| Formula | Space group | System | Functional | Remark | Calculated energy gap [eV] | experiment |
|---|---|---|---|---|---|---|
| hexagonal Mn<sub>2</sub>Ti | P6<sub>3</sub>/mmc, hexagonal | - | revPBE | - | 0.00 | - |
| CsCl-type RuTi | - | +2.4% uniaxial strain parallel to [110] | DFT (PBE) | - | 0.00 | unstrained RuTi (B2, Pm-3m): band gap = 0 eV (a metal, no gap) |
| trigonal Mg<sub>2</sub>O<sub>3</sub>Zn | P-3m1, trigonal | +1.6% uniaxial strain parallel to [0001] | HSE06@PBE | - | 4.87 | - |
| rutile-type O<sub>2</sub>Zr | P4<sub>2</sub>/mnm, tetragonal | under biaxial strain of +1.2% in the (001) plane | DFT (PBE) | - | 3.37 | unstrained O2Zr (phase not stated): band gap = 5.6 eV (nominal reported gap) |
| trigonal N<sub>6</sub>Nb<sub>4</sub>TaZr | P3m1, trigonal | - | TPSS | - | 0.00 | - |
| Ge2N2O | Cmc21 | - | hybrid DFT (HSE06) | - | 3.97 | - |
| trigonal C<sub>4</sub>Si<sub>3</sub>Sn | P3m1, trigonal | - | HSE06@PBE | - | 1.97 | - |
| orthorhombic GeMgSb<sub>2</sub> | Pna2<sub>1</sub>, orthorhombic | - | HSE06@PBE | - | 0.94 | - |
| InGaS3 | C2/m | - | PBE0@PBE | - | 2.25 | InGaS3 (P61): band gap = 2.73 eV (imaging spectroscopic ellipsometry) |
| tetragonal Ge<sub>2</sub>NaZn<sub>2</sub> | I4/mmm, tetragonal | - | DFT (r2SCAN) | - | 0.00 | - |
| tetragonal CoNiRuSi<sub>6</sub> | I4mm, tetragonal | under 3 GPa | DFT (r2SCAN) | - | 0.00 | - |
| trigonal Bi<sub>3</sub>GeSbSe<sub>7</sub> | P3m1, trigonal | - | HSE03 | doubtful: the step to a band edge, which was taken from another method's bands, may not hold here | 0.40 | - |
| trigonal Au<sub>3</sub>Bi<sub>4</sub>In | P-3m1, trigonal | - | PW91 | - | 0.00 | - |
| tetragonal MgO<sub>2</sub>Zn | P-4m2, tetragonal | - | HSE06@PBE | - | 3.60 | Mg0.5Zn0.5O (alloy): band gap = 4.5 eV (film) |
| orthorhombic AlCu<sub>2</sub>GaO<sub>4</sub> | Pnnm, orthorhombic | - | HSEsol | - | 2.98 | CuAl0.5Ga0.5O2 (alloy, R-3m): band gap = 2.84 eV (optical absorption) |
| cubic O<sub>3</sub>SnSr | Pm-3m, cubic | - | RPBE | - | 1.51 | O3SnSr (perovskite, Pnma): optical gap = 4.06 eV |
| hexagonal GeHfRh | P-62m, hexagonal | under 2 GPa | DFT (PBEsol) | - | 0.00 | - |
| monoclinic In<sub>4</sub>SSe<sub>3</sub> | Cm, monoclinic | - | DFT-LDA | - | 0.16 | - |
| vacancy-ordered double perovskite Cl<sub>6</sub>Cs<sub>2</sub>Pb | - | uniaxial ε_[111] = +2.25%, ε<sub>⊥</sub> = 0 | HSE06@PBE | - | 2.58 | - |
| tetragonal AsB<sub>2</sub>N | P-4m2, tetragonal | with the lattice vectors of B<sub>2</sub>NP | PW91 | - | 0.00 | - |
| YTaO4 | P-4m2 | at 12 GPa | GW (G0W0 from PBE) | - | 3.54 | YTaO4 (phase not stated) at ambient pressure: optical gap = 5.0 eV (luminescence excitation spectrum) |
| tetragonal F<sub>8</sub>Na<sub>3</sub>Pa | I4/mmm, tetragonal | - | DFT (PBEsol) | - | 4.45 | - |
| tetragonal Ge<sub>3</sub>MoSi<sub>3</sub>W<sub>2</sub> | I4mm, tetragonal | under biaxial strain of +2% in the (001) plane | DFT (PBEsol) | - | 0.00 | - |
| cubic In<sub>2</sub>Se<sub>4</sub>Zn | Fd-3m, cubic | - | r2SCAN+D3(BJ) | - | 0.55 | In2Se4Zn (phase not stated): band gap = 1.82 eV (single crystal, photoelectric measurements) |
| orthorhombic O<sub>2</sub>Si | Ama2, orthorhombic | under biaxial strain of -1% in the (100) plane | HSE06@PBE | - | 7.54 | unstrained O2Si (phase not stated): band gap = 9.0 eV (indirect) |
| cubic LaSc<sub>3</sub> | Fm-3m, cubic | - | vdW-DF-cx | - | 0.00 | - |
| tetragonal AuNaO<sub>8</sub>Re<sub>2</sub> | I-4, tetragonal | - | DFT (r2SCAN) | - | 1.65 | - |
| rhombohedral CdO<sub>6</sub>Sn<sub>2</sub>Zn | R3, rhombohedral | -0.5% uniaxial strain parallel to [11-20] | DFT (PBEsol) | - | 1.24 | - |
| orthorhombic Ge<sub>3</sub>Si<sub>5</sub> | Amm2, orthorhombic | -0.8% uniaxial strain parallel to [010] | DFT-LDA | - | 0.28 | - |
| orthorhombic AlAsBiGa | I2<sub>1</sub>2<sub>1</sub>2<sub>1</sub>, orthorhombic | under biaxial strain of +2% in the (001) plane | PBE0 | doubtful: the run may have ended in a false, metastable or unconverged electronic or spin state | 0.26 | - |
| hexagonal C<sub>2</sub>SiTi | P6<sub>3</sub>mc, hexagonal | with the lattice vectors of HfSiC<sub>2</sub> | HSEsol | - | 1.74 | - |
| rock-salt LaTe | - | - | DFT-LDA | - | 0.00 | band gap = 0 eV (NaCl type, a metal, no gap) |